Simulation summary

Within r2SCANh, chalcopyrite AgGaSe₂ in I4̄2d, tetragonal is found to have a volume per atom of 25 A^3/atom. As measured, AgGaSe2 (I-42d) has a volume of 24.42 Å³/atom (diffraction).
Within vdW-DF3-opt2, corundum (Al₂O₃) is found to have a formation enthalpy of -3.3 eV atom⁻¹. In the lab, it shows a formation enthalpy of -1675.7 kJ/mol (rhombohedral, 298 K).
joegoldsteinite (Cr₂MnS₄) was studied in BLYP, where its unit-cell edge length a equals 10.236 Å. In experiments on it, a = 10.07 Å (spinel).
Within BLYP, cubic Laves phase Co₂Sc is found to have a unit-cell edge length a of 6.968 Å. Experimentally, it has a = 6.89 Å (diffraction).
GdAs in Fm-3m was studied in vdW-DF2, where its spin magnetic moment of Gd equals 6.91 μB.
tetragonal CdSe₄SnTl₂ in I4̄2m, tetragonal (after r2SCAN+rVV10 structural relaxation) was studied in G₀W₀@r2SCAN, where its computed smallest valence-to-conduction band separation at the same k-point equals 1.56 eV. Experimentally, CdSe4SnTl2 (I-42m) has a band gap of 1.39 eV (optical).
Within G₀W₀@r2SCAN+U with spin-orbit coupling, pyrite-type NiS₂ (with r2SCAN cell and atomic positions) is found to have a computed band gap of 2.4 eV. Experiment gives it a band gap of 0.3 eV (pyrite).
Re2C in P63/mmc was studied in RPBE, where its volume per atom equals 12 A^3/atom.